Computed values

Crystal; Space group; System; Method; Remark; Calculated minimum direct band gap [eV]; expt.
Cd2SeTe; P3m1; -; B3LYP; -; 1.297; -
YLaAl2O6; R3; -; HSE06@PBE; -; 5.976; -
YScIn2N4; R-3m; -1.5% uniaxial strain along [11-20]; AM05; -; 1.838; -
ordered Sn0.25Si0.75C; P-43m, #215; -0.8% strain applied along the [111] axis; HSE06@PBE; -; 2.513; -
Ta2O5; Cmmm, #65; -0.8% biaxial strain parallel to (001); HSE06@PBE; -; 4.565; unstrained Ta2O5 (Amm2): band gap = 4.0 eV (powder, diffuse reflectance)
LaLuO3; P3m1; -; HSE06; -; 6.098; LaLuO3 (perovskite, Pnma): optical gap = 5.6 eV
2H-SiC; P63mc, #186; +1.6% biaxial strain parallel to (10-10); PBE+D3; -; 3.893; unstrained SiC (3C, F-43m): smallest direct gap = 6.0 eV (298 K)
MgAl2O4 spinel; Fd-3m; at 1.5 GPa; PBEsol+D3(BJ); -; 5.303; -
HfZr2TiO8; Cm, #8; +0.75% strain applied along the [100] axis; PBE; -; 3.082; -
MgZnGaAl3O8; R3m, #160; +0.8% biaxial strain parallel to (0001); HSE06@PBE; -; 5.737; -
InAlAsSb; Pmm2, #25; +1.2% strain applied along the [001] axis; HSE06; -; 0.704; -
ordered Ga0.5Al0.5Sb; R3m, #160; -; HSE06; -; 0.825; -
GaN; P-6m2, #187; -; HSE06@PBE; -; 2.834; GaN (2H, P63mc): band gap = 3.4 eV
In3GaTe2Se2; F222; +1% uniaxial strain along [001]; rev-vdW-DF2; doubtful: the gap is so narrow that the bands may be crossed or inverted; 0.093; -
ZnSnCl6; -; sheet; HSE06@PBE; -; 4.573; -
MgScTe2I; I-4m2, #119; -; GW (G₀W₀@PBE); -; 2.014; -